Computed values

Task: estimate the LDA result for trigonal TaNbS2 in P-31m.
Answer: density of states N(E) averaged over approximately EF ± 0.4 eV 0.568 states/eV per atom, energy relative to the composition-weighted average of NbS and TaS in their P63/mmc forms -3.517 meV atom⁻¹ and maximum phonon frequency at Γ (simulation cell) 406.2 cm^-1

Q: What does r2SCAN+rVV10 give for monoclinic CoBiS4 in C2/m?
A: The density is 5.481 g/cm^3, the mean nearest-neighbor separation is 2.344 Å, the lattice parameter along the a axis is 11.00 Å, the b is 3.560 Å, the cell parameter along the c axis is 6.243 Å and the cell angle beta (conventional cell) is 100.8 degrees.

Task: estimate the r2SCAN result for trigonal Ir2Si3 in P-3m1 (on the lattice of Co2Si3).
Answer: ρλ along the c-axis 20.60 10⁻¹⁶ Ω m²

Q: What does r2SCAN give for monoclinic CsRbTlInO4 in P2/m?
A: The lattice parameter along the a axis is 5.967 Å, the b is 3.450 Å, the cell parameter along the c axis is 6.854 Å, the density is 7.391 g/cm^3, the mean nearest-neighbor separation is 2.422 Å and the cell angle beta (conventional cell) is 106.7 degrees.

Q: What does HSE06+D3 give for orthorhombic BFCl2 in Cmcm (at 6 GPa)?
A: The computed band gap is 6.25 eV.

Q: What does PBEsol give for RbKNa2SeS in Imm2 (remark: doubtful)?
A: The hole effective mass mh* harmonically averaged over directions is 1.280 m_0.

Task: estimate the r2SCAN+D3(BJ) result for ZrSe2I2 in C2/m (+2% biaxial strain in the (001) plane, other dimensions held) (remark: without LO-TO splitting).
Answer: highest phonon wavenumber at q = 0 (without LO–TO splitting) 320 cm^-1

Task: estimate the Stillinger-Weber (force field) result for tetragonal CdZn4SSe4 in I-4m2.
Answer: cell volume per atom 23.1 Å3/atom

Q: What does PBEsol give for Ti2RhC in P63/mmc?
A: The lowest zone-center optical phonon frequency (negative if imaginary) is 60.87 cm^-1, the ρab (phonon-limited, 300 K) is 12.94 μΩ·cm, the ρc (phonon-limited, 300 K) is 28.97 μΩ·cm, the λep is 0.254 and the mean free path le of conduction electrons at 300 K is 9.389 nm.

Q: What does r2SCAN give for trigonal CaLaAg2As2 in P-3m1 (on the lattice of CaLaPd2As2)?
A: The mean nearest-neighbor separation is 2.724 Å and the mean distance d_avg of the 3 nearest atoms from the Ag site is 2.491 Å.

Q: What does r2SCAN give for hexagonal Zr6PtAl2 in P-62m?
A: The formation energy from the elements is -0.55 eV/atom.

Task: estimate the HSE06 result for RuCu3 in Pmmm.
Answer: density of states N(E) averaged over approximately EF ± 0.2 eV 0.433 states/eV per atom and average vF 5.933 10⁵ m/s

Task: estimate the PET-MAD-S 1.6 (machine-learned potential) result for K2TiF6 in Fm-3m.
Answer: formation energy from the elements -3.54 eV/atom

Task: estimate the HSE06 result for tetragonal SrPdAuSi2 in I-4m2 (+1.2% uniaxial strain along [110]).
Answer: lowest zone-center optical phonon frequency (negative if imaginary) 56.50 cm^-1

Task: estimate the PBEsol result for orthorhombic FrK3I4 in Cmmm.
Answer: average electron effective mass 0.32 m_0

Task: estimate the PBE0 result for tetragonal BaMgBiF in P4/nmm (+2% biaxial strain in the (001) plane, other dimensions held).
Answer: computed band gap 2.21 eV
As measured, unstrained BaMgBiF (LaOAgS-type (1111) tetragonal, P4/nmm) has a band gap of 0.9 eV (powder, diffuse reflectance).

Q: What does AM05 give for tetragonal Zr2AuAg in P4/mmm?
A: The density of states N(E) averaged over approximately EF ± 0.2 eV is 1.068 states/eV per atom and the average vF is 4.592 10⁵ m/s.

Task: estimate the LAK result for rhombohedral LaTeF in R-3m.
Answer: computed minimum direct energy gap 1.936 eV

Q: What does vdW-DF2 give for trigonal In2GaTe3 in P-3m1?
A: The formation energy from the elements is -0.29 eV/atom.

Q: What does PBEsol give for orthorhombic CuInAl2Ga2O8 in Imm2?
A: The cell volume per atom is 10.4 Å3/atom.

Task: estimate the PET-OMAD-S (machine-learned potential) result for triclinic In5GaAl2O12 in P1.
Answer: cell volume per atom 11.5 Å3/atom

Task: estimate the r2SCAN result for hexagonal YSH in P-6m2 (-0.8% biaxial strain in the (11-20) plane).
Answer: cell volume per atom 15.0 Å3/atom

Task: estimate the r2SCAN result for orthorhombic RbNaAuAs in Ama2.
Answer: density 5.513 g/cm^3, mean nearest-neighbor separation 2.871 Å, lattice parameter along the a axis 6.303 Å, b 7.479 Å, cell parameter along the c axis 9.720 Å and mean distance d_avg of the 2 nearest atoms from the As site 2.496 Å

Q: What does HSE06 give for tetragonal Sc2RuIr in P4/mmm (remark: doubtful: it includes the strain energy of another functional's geometry)?
A: The formation energy from the elements is -1.01 eV/atom.

Q: What does r2SCAN give for orthorhombic Cs2NaInBr3Cl3 in Fmm2?
A: The average bond length from Br to its 2 closest atoms is 2.797 Å.

Task: estimate the PBEsol result for cubic As4SiS8 in F-43m (at 2 GPa).
Answer: cell volume per atom 20.6 Å3/atom

Task: estimate the r2SCAN result for rhombohedral AuRhSe2 in R-3m.
Answer: hole effective mass mh* harmonically averaged over directions 0.776 m_0

Task: estimate the PBEsol result for orthorhombic Al4PtNi in Cmmm.
Answer: density of states N(E) averaged over approximately EF ± 0.2 eV 0.370 states/eV per atom, G_VRH 24.57 GPa, Hill Young's modulus EH 69.40 GPa, νH 0.412, polycrystalline P-wave velocity 4.810 km/s and S-wave velocity of the polycrystalline material 1.860 km/s

Task: estimate the r2SCAN result for hexagonal Ba2SrZr3O9 in P63/mmc.
Answer: computed band gap 3.68 eV

Q: What does HSE06 give for cubic K2SBr6 in Fm-3m?
A: The computed band gap is 2.23 eV.

Task: estimate the PBEsol result for rhombohedral Bi4Al3N7 in R3m.
Answer: cell volume per atom 12.8 Å3/atom

Q: What does PBEsol give for tetragonal YNbO4 in I41/a (-1.5% uniaxial strain along [001])?
A: The computed minimum direct energy gap is 4.000 eV.
Experimentally, YNbO4 (C2/c) has an optical gap of 4.4 eV (at an unstated temperature, from Tauc plots of transmittance, on a single crystal).